DFT results

Task: estimate the HSE06 result for FeAs$_2$O$_6$ [P-31m].
Answer: calculated band gap 2.7 eV

Q: What does HSE06 give for PtAl$_{35}$N$_{36}$ [P3m1]?
A: The calculated band gap is 1.9 eV.

Q: What does DD-r2SCANH with spin-orbit coupling give for AgHg2GaS4 [I-42m]?
A: The calculated band gap is 1.2 eV.

Task: estimate the DD-RSH-CAM with spin-orbit coupling result for ordered Mg$_{0.75}$Cd$_{0.25}$S [P-43m].
Answer: calculated band gap 4.7 eV

Task: estimate the r2SCANh result for Mg28CdZn2SnO32 [I4/mmm].
Answer: calculated band gap 2.4 eV

Task: estimate the DD-RSH-CAM with spin-orbit coupling result for Li$_3$TaO$_4$ [P2/c].
Answer: calculated band gap 7.9 eV
As measured, Li3TaO4 (alloy, Fm-3m) has a band gap of 4.65 eV.

Task: estimate the G0W0 with spin-orbit coupling result for tetragonal double perovskite Sr$_2$GaSbO$_6$.
Answer: calculated band gap 3.9 eV
As measured, Sr2GaSbO6 (I4/m) has a band gap of 3.83 eV (B-site ordered tetragonal double perovskite, powder, 300 K, diffuse reflectance).

Task: estimate the r²SCAN result for Ca$_3$Ga$_2$O$_6$ [P2$_1$/c].
Answer: calculated band gap 3.7 eV